Task: estimate the r²SCAN result for CuCrZrS4 (P2/m, #10).
Answer: cell volume per atom 18.3 Å3/atom

Task: estimate the r²SCAN result for Y3Mg2Pd2CuAl (Amm2, #38).
Answer: cell volume per atom 20.9 Å3/atom

Q: What does r²SCAN give for Li3Ir2Ga3 (R3m)?
A: The cell volume per atom is 13.5 Å3/atom.

Task: estimate the r2SCAN+rVV10 result for Rb2AgH3 (Fmmm, #69).
Answer: cell volume per atom 25.8 Å3/atom

Task: estimate the r²SCAN result for Rb3AgO3 (P-1).
Answer: cell volume per atom 20.7 Å3/atom

Task: estimate the r²SCAN result for CsYCr2O8 (P-3m1, #164).
Answer: cell volume per atom 19.7 Å3/atom

Q: What does r²SCAN give for CrFeZn2 (P4mm, #99)?
A: The cell volume per atom is 13.4 Å3/atom.

Task: estimate the r2SCAN+rVV10 result for Sn4SbTe7 (P-3m1, #164).
Answer: cell volume per atom 32.1 Å3/atom

Task: estimate the r²SCAN result for Na2SrBiF8 (Pmmm).
Answer: cell volume per atom 14.3 Å3/atom

Q: What does r²SCAN give for NaRaSc(BO3)2 (R-3)?
A: The cell volume per atom is 13.1 Å3/atom.

Task: estimate the r²SCAN result for Pd6Au5Te (Immm, #71).
Answer: cell volume per atom 16.7 Å3/atom

Task: estimate the r2SCAN+U result for Fr2Fe3F8 (C2/m, #12).
Answer: cell volume per atom 19.0 Å3/atom

Task: estimate the r²SCAN result for LiAcRuH6 (P-6m2, #187).
Answer: cell volume per atom 10.3 Å3/atom

Q: What does r²SCAN give for HfZr2Sb3 (Cmcm, #63)?
A: The cell volume per atom is 23.5 Å3/atom.

Task: estimate the r²SCAN result for Au2In2Ga (P21/m, #11).
Answer: cell volume per atom 22.9 Å3/atom

Q: What does r²SCAN give for Pd5AgP2 (Immm, #71)?
A: The cell volume per atom is 15.7 Å3/atom.

Q: What does r2SCAN+rVV10 give for Ba6RhI3Br2 (C2/m, #12)?
A: The cell volume per atom is 40.1 Å3/atom.

Task: estimate the r2SCAN+rVV10 result for KCuPaSe3 (Cmcm).
Answer: cell volume per atom 26.4 Å3/atom

Task: estimate the r2SCAN+U result for CaCr2O(PO4)2 (Pnma).
Answer: cell volume per atom 11.6 Å3/atom

Q: What does r²SCAN give for Rb2Co2PtS4 (Fmmm, #69)?
A: The cell volume per atom is 23.3 Å3/atom.

Q: What does r2SCAN+U give for Ra2CoF6 (I4/mmm, #139)?
A: The cell volume per atom is 16.0 Å3/atom.

Task: estimate the r²SCAN result for Pd8PtSb2 (C2/m, #12).
Answer: cell volume per atom 16.2 Å3/atom

Task: estimate the r²SCAN result for anilite Cu7S4.
Answer: cell volume per atom 15.2 Å3/atom
In experiments on it, the volume is 15.48 Å³/atom (diffraction).

Task: estimate the r²SCAN result for Nb2Mn3Ru (P63/mmc, #194).
Answer: cell volume per atom 14.8 Å3/atom

Task: estimate the r²SCAN result for EuIr4In2Ge4 (I-42m, #121).
Answer: cell volume per atom 19.1 Å3/atom

Task: estimate the r²SCAN result for BaAl2O4 (P212121, #19).
Answer: cell volume per atom 14.9 Å3/atom
Experiment gives BaAl2O4 (P6322) a volume of 14.88 Å³/atom (diffraction).

Task: estimate the r2SCAN+rVV10 result for La2PdSb2 (P63mc, #186).
Answer: cell volume per atom 29.1 Å3/atom

Q: What does r²SCAN give for Ag2(NH3)(N5)2 (P21/c)?
A: The cell volume per atom is 12.0 Å3/atom.
When it is measured, the volume is 12.06 Å³/atom (220 K, diffraction).

Task: estimate the r²SCAN result for SrAgZnSn2 (I-4m2, #119).
Answer: cell volume per atom 25.1 Å3/atom

Q: What does r²SCAN give for Ti3CrCo2 (Cmmm, #65)?
A: The cell volume per atom is 13.6 Å3/atom.

Task: estimate the r2SCAN+rVV10 result for Rb4AuBrCl2 (I4/mmm).
Answer: cell volume per atom 37.7 Å3/atom

Q: What does r²SCAN give for CaRuP (P4/nmm, #129)?
A: The cell volume per atom is 18.5 Å3/atom.